Simulation summary

Al1 Cu1 Ti2 in Cmmm
functional: MACE-MPA-0 (machine-learned potential)
V/N: 15 Å³/atom

Co1 Fe2 Ni1 in P2/m, ε$_{biax}$ = -0.8% in the (100) plane
functional: EAM (force field)
V/N: 11 Å³/atom

O6 Si2 Zr1 in C222, under 8 GPa
functional: rigid-ion Morse (force field)
V/N: 16 Å³/atom

dolomite CaMgC$_{2}$O$_{6}$ in R-3
functional: MACE-MPA-0 (machine-learned potential)
V/N: 11 Å³/atom
experiment: volume = 10.67 Å³/atom (diffraction)

CsKNO8Br in I-4m2
functional: LDA
V/N: 16 Å³/atom

Al2PAs in P3m1, -1.5% biaxial strain in the (11-20) plane
functional: GFN1-xTB (tight binding)
V/N: 21 Å³/atom

Ba3 Mo2 O7 in I4/mmm, ε$_{biax}$ = -3% in the (110) plane
functional: PET-OMAD-S (machine-learned potential)
V/N: 14 Å³/atom

Ga3 La1 Li1 in I-4m2
functional: LDA
V/N: 19 Å³/atom